Mn3SnC (Pm-3m), +2% biaxial strain in the (001) plane by PBE → electronic density of states near the Fermi level (within about 0.2 eV) 0.859 states/eV per atom, spin polarization near the Fermi level -30.49 %, max. atomic spin moment m_s 1.250 Bohr magnetons, E_strain 12.59 meV per atom, average in-plane stress (tensile positive) 8.097 GPa [expt.: unstrained Mn3SnC (cubic antiperovskite, Pm-3m): ordered moment 2.5 μB (for Mn, 6 K, neutron powder diffraction)]
Ca2SnSb (Amm2), +1.6% biaxial strain in the (010) plane by PBEsol → electronic density of states near the Fermi level (within about 0.2 eV) 0.602 states/eV per atom, Fermi-surface average of v_F 4.811 10⁵ m/s, average in-plane stress (tensile positive) 1.202 GPa
ReSnS₃Se (P3m1) by PBE → electronic density of states near the Fermi level (within about 0.2 eV) 0.500 states/eV per atom
Hf₂HF (P4̄m2), at 6 gigapascals by r²SCAN → electronic density of states near the Fermi level (within about 0.2 eV) 0.452 states/eV per atom, Fermi-surface average of v_F 3.696 10⁵ m/s
ZrTaC2 (R-3m), +3% shear strain between [1-100] and [0001] by PBEsol → electronic density of states near the Fermi level (within about 0.2 eV) 0.274 states/eV per atom, Fermi-surface average of v_F 7.405 10⁵ m/s
TiNb (Cmmm) by TPSS → electronic density of states near the Fermi level (within about 0.2 eV) 1.598 states/eV per atom, Fermi-surface average of v_F 3.836 10⁵ m/s
VTaS₈ (P422), fixed TaNbS₈ cell by PBE (remark: doubtful) → electronic density of states near the Fermi level (within about 0.2 eV) 0.327 states/eV per atom, max. atomic spin moment m_s 0.254 Bohr magnetons
Heusler GaMnCo₂ by PBE → electronic density of states near the Fermi level (within about 0.2 eV) 0.520 states/eV per atom, Fermi-surface average of v_F 1.988 10⁵ m/s, spin polarization near the Fermi level 77.85 %, max. atomic spin moment m_s 2.563 Bohr magnetons [expt.: ordered moment 3 μB (L21, for Mn)]
Ge₃C₂ (Cm) by optB88-vdW → electronic density of states near the Fermi level (within about 0.2 eV) 0.237 states/eV per atom
ReNbS₄ (P6̄m2) by PBE+D3(BJ) → electronic density of states near the Fermi level (within about 0.2 eV) 0.711 states/eV per atom, spin polarization near the Fermi level 9.69 %, max. atomic spin moment m_s 0.212 Bohr magnetons
NiPdTi₂Si₄ (Pm), uniaxially strained by +2.4% along [001] by PBEsol → electronic density of states near the Fermi level (within about 0.2 eV) 0.494 states/eV per atom, E_strain 2.477 meV per atom, uniaxial stress (+ tensile, − compressive) 2.196 GPa
Mn₂Sc₂N₃Cl₃ (P6̄m2) by r²SCAN → electronic density of states near the Fermi level (within about 0.2 eV) 0.136 states/eV per atom, spin polarization near the Fermi level 40.65 %, max. atomic spin moment m_s 3.727 Bohr magnetons
VZrHf₂ (Imm2), under biaxial strain of -1% in the (001) plane by PBEsol → electronic density of states near the Fermi level (within about 0.2 eV) 1.331 states/eV per atom, Fermi-surface average of v_F 2.297 10⁵ m/s, spin polarization near the Fermi level -30.84 %, max. atomic spin moment m_s 1.646 Bohr magnetons
hcp zinc (P6₃/mmc) by PBEsol+SOC → electronic density of states near the Fermi level (within about 0.2 eV) 0.184 states/eV per atom, Fermi-surface average of v_F 14.52 10⁵ m/s
PtVSe₄ (P2/m) by LAK → electronic density of states near the Fermi level (within about 0.2 eV) 0.457 states/eV per atom, spin polarization near the Fermi level 48.83 %, max. atomic spin moment m_s 1.581 Bohr magnetons
rock-salt hafnium nitride (Fm3̄m) by r²SCAN+rVV10 → electronic density of states near the Fermi level (within about 0.2 eV) 0.292 states/eV per atom, Fermi-surface average of v_F 11.25 10⁵ m/s